DFT results

MgFe2 (10-10) surface (#194), 8.3 Å film / r2SCAN+rVV10 / workfunction 3.93 eV
In5Se6 (#12), chlorine replacing selenium (Cl_Se) (site 2 of 2), 16.7% Cl / r2SCAN / lattice constant a 6.897 angstrom / lattice parameter b 11.99 angstrom / unit cell dimension c 7.903 angstrom / average distance from the impurity site to the 5 nearest atoms 3.036 angstrom / relative change in volume per atom 10.49 %
Ca5ZnO6 (010) surface (#12), 5.0 Å film / r2SCAN / ionisation energy 3.01 eV
tetragonal ZnV2O4 / HSE06 / electronic density of states near the Fermi level (within about 0.4 eV) 0.001 states/eV per atom / highest spin magnetic moment among all atomic sites 1.620 μB; vs experiment: ordered moment = 0.65 μB (for V, 1.8 K, neutron powder diffraction)
CaAgRhH6 (#216), iridium replacing rhodium (Ir_Rh), 1 in 4 / GW (G0W0@PBEsol) / computed largest gap near EF 3.464 eV / computed electronic gap between occupied and empty levels 3.464 eV
1T-PdSe2 (P-3m1) / rVV10 / cell volume per atom 21.1 A^3/atom; vs experiment: PdSe2 (Pbca): volume = 21.20 Å³/atom (diffraction)
Cr3Pt2Au3 (#65) / PET-OMat-S (machine-learned potential) (remark: not the ground state) / transverse elastic wave velocity in the polycrystal 1.799 km/s / Debye temperature from elastic wave velocities 238.2 K
PtPdTeSe3 (010) surface (#7), 6.0 Å film / HSE06 / electronic density of states near the Fermi level (within about 0.2 eV) 0.242 states/eV per atom
Pb7S5Se2 (P-1), (110) surface, 8.2 Å film / SG4 / ionisation energy 4.59 eV
V2PdAg (C2/m) / PBEsol / computed energy gap 0.00 eV
MoReS3Se (#10), sheet, 2 layers / rVV10 / workfunction 4.47 eV
InAl2P2As (#186), silicon replacing arsenic (Si_As), 1 in 8 / DD-RSH-CAM / computed electronic gap between occupied and empty levels 0.000 eV
Pu4S3OF4 (I-42m) / PBEsol / ρ 8.812 g cm⁻³ / average nearest-neighbor distance 2.503 angstrom / lattice constant a 6.084 angstrom / unit cell dimension c 11.86 angstrom / mean separation ⟨d⟩ between oxygen and its 4 closest neighbors 2.396 angstrom / mean separation ⟨d⟩ between sulfur and its 4 closest neighbors 2.654 angstrom
Y4SnBi2 (I-42d), Al substituting for Sn, 1 in 4 / r2SCAN / ΔE_sub 1.14 eV
Na2ScSbSe4 (#10) / PBEsol / cell volume per atom 24.0 A^3/atom
CaAgCuSi2 (I-4m2), (100) surface, 4.1 Å film / AM05 / electronic density of states near the Fermi level (within about 0.2 eV) 0.622 states/eV per atom
MoIr3 (P63/mmc), Rh substituting for Mo, 1 in 6 / r2SCAN / electronic density of states near the Fermi level (within about 0.4 eV) 0.738 states/eV per atom
Zr2InN (001) surface (#63), 4.6 Å film / HSE06 / electronic density of states near the Fermi level (within about 0.2 eV) 0.354 states/eV per atom
Zr4TiZn (010) surface (#65), 12.9 Å film / r2SCAN / electronic density of states near the Fermi level (within about 0.2 eV) 1.536 states/eV per atom
PtS2Cl2 (#12), sheet, 3 layers / vdW-DF2 / ionisation energy 7.03 eV
Y2Sc3InN6 (C2), C substituting for N (site 1 of 3), 1 in 18 / PBEsol / computed largest gap near EF 0.407 eV / computed electronic gap between occupied and empty levels 0.000 eV
Ba2SrCl6 (#189), sulfur replacing chlorine (S_Cl) (12-fold site), 5.56% S / HSE06 / computed largest gap near EF 2.666 eV / computed electronic gap between occupied and empty levels 1.873 eV / net spin magnetisation per cell 1 μB / highest spin magnetic moment among all atomic sites 0.783 μB
Sr4Cr3O10 (I4/mmm) / r2SCAN (remark: not the ground state) / lattice constant a 3.788 angstrom / unit cell dimension c 28.07 angstrom
MgHgZnS3 (#44) / PBEsol / cell volume per atom 22.3 A^3/atom
Pd3AgZn (#12), neutral carbon at an interstitial site (C_i), 30-atom cell, from the pure elements / LDA (remark: doubtful: it includes the strain energy of another functional's geometry) / formation energy 1.36 eV
BaSrSn2F12 (#166) / PBEsol / bulk modulus B 57 GPa
ruthenium monoboride (RuB) (#187), lead replacing ruthenium (Pb_Ru), 1 in 18 / r2SCAN+SOC / ΔE_sub 6.30 eV
ZrO2 (P42/nmc), Lu substituting for Zr, 1 in 8 / r2SCAN / computed largest gap near EF 4.466 eV / computed electronic gap between occupied and empty levels 0.000 eV; vs experiment: undoped ZrO2 (tetragonal, P42/nmc): band gap = 5.8 eV
MoCoGe (Pnma), (001) surface, 3.5 Å film / SevenNet-l3i5 (machine-learned potential) / surface energy σ 1.85 J m⁻²
Y6RuRh5 (#65), neutral yttrium antisite on the rhodium site (Y_Rh) (site 1 of 3), 36-atom cell / HSE06 / electronic density of states near the Fermi level (within about 0.4 eV) 0.328 states/eV per atom
Sc3Pd2Cu (110) surface (#123), 6.9 Å film / HSE06 (remark: doubtful: it includes the strain energy of another functional's geometry) / surface energy σ 1.33 J m⁻²
W7Ag (100) surface (#65), 4.7 Å film / PBEsol / surface energy σ 3.49 J m⁻²